Crystal	Symmetry	Functional	Remark	Result	experiment
Zn3Al2Sb2Te3	Imm2, orthorhombic	DFT-HSE06	-	calculated smallest direct gap 2.16 eV	-
LiIO3	P63, hexagonal	DFT-r2SCAN	-	shear elastic modulus 23.9 GPa; Young modulus 59 GPa	shear modulus = 22.4 GPa, Young's modulus = 55 GPa
Li2NiTeO6	Fdd2	r2SCAN+U	-	V/N 10.3 Å³/atom	-
KVMnH7	C2/m, monoclinic	DFT-PBE	-	largest atomic magnetic moment 0.90 μ_B; magnetisation μ_0M 0.13 T; magnitude of the spin polarization at the Fermi level 87 %; energy advantage of parallel spin alignment over the best alternative arrangement -0.1 meV per magnetic atom	-
K4NiO4	P-1, triclinic	DFT-r2SCAN	-	V/N 18.2 Å³/atom	-
Hg9O6Br2	P-1, triclinic	r2SCAN+D4	-	total magnetic moment per atom 0.00 μ_B/atom	-
Pt3Zn2S2	R-3m, rhombohedral	DFT-r2SCAN	-	shear elastic modulus 38 GPa; Young modulus 102 GPa	-
Ba3Ti2Tc2O11	Pm, monoclinic	r2SCAN+U	-	V/N 12.6 Å³/atom	-
OsOF3	Cc, monoclinic	r2SCAN+rVV10	-	maximal altermagnetic spin-splitting energy 0.38 eV; average AM spin splitting 0.067 eV; energy by which the lowest altermagnetic ordering is favored over its best non-AM competitor 5.5 meV per magnetic atom	-
CrO(SO4)	C2/c, monoclinic	r2SCAN+U	the magnetic order is undecided	largest atomic magnetic moment 1.81 μ_B; magnetisation μ_0M 0.00 T; magnitude of the spin polarization at the Fermi level 0.0 %; energy advantage of parallel spin alignment over the best alternative arrangement -1.5 meV per magnetic atom	-
MoRu2B	Cmcm, orthorhombic	DFT-r2SCAN	-	total magnetic moment per atom 0.00 μ_B/atom	-
Ag2CdFe2S5	Cc	DFT-r2SCAN	-	calculated VBM–CBM gap 0.77 eV	-
TlAu3Se2	C2/m, monoclinic	DFT-PBEsol	-	E_form -0.10 eV/atom	-
Cs2AuIF8	Immm	DFT-HSE06	-	calculated smallest direct gap 3.32 eV	-
Ni4SnSi3	Pm, monoclinic	DFT-r2SCAN	-	total magnetic moment per atom 0.00 μ_B/atom	-
AlO(OH)	Cmc21, orthorhombic	DFT-r2SCAN	-	E_form -2.49 eV/atom	formation enthalpy = -995.3 kJ/mol (powder, high-temperature oxide-melt calorimetry)
Rb2MgCrF6	P4/mmm, tetragonal	DFT-HSE06	-	lowering of the HSE06 energy gap when all spins are set parallel 0.94 eV; HSE06 energy gap of the FM spin configuration 2.95 eV	-
MgSO4	P3121	DD-r2SCANH	-	calculated VBM–CBM gap 10.68 eV	-
half-Heusler YPdSb	-	DFT-r2SCAN	-	total magnetic moment per atom 0.00 μ_B/atom	-
YbAl2O4Cl	P4/mmm, tetragonal	DFT-r2SCAN	-	ρ 5.17 g cm⁻³; signed distance to the hull of all other phases (positive above) 527 meV per atom; cohesive energy of the solid 5.42 eV/atom	-
K2Al2V2O9	P-3m1, trigonal	r2SCAN+U	-	E_form -2.67 eV/atom	-
LiSmO2	P4/mmm, tetragonal	DFT-r2SCAN	-	ρ 6.70 g cm⁻³; signed distance to the hull of all other phases (positive above) 171 meV per atom	LiSmO2 (δ, P21/c): density = 6.64 g/cm³ (powder, from unit cell)
AgNi2O4	P2/m	DFT-r2SCAN	the magnetic order is undecided	largest atomic magnetic moment 0.87 μ_B; magnetisation μ_0M 0.14 T; magnitude of the spin polarization at the Fermi level 45 %; energy advantage of parallel spin alignment over the best alternative arrangement 3 meV per magnetic atom	-
Cs2AgAu	Cmcm, orthorhombic	DFT-r2SCAN	-	V/N 37.1 Å³/atom	-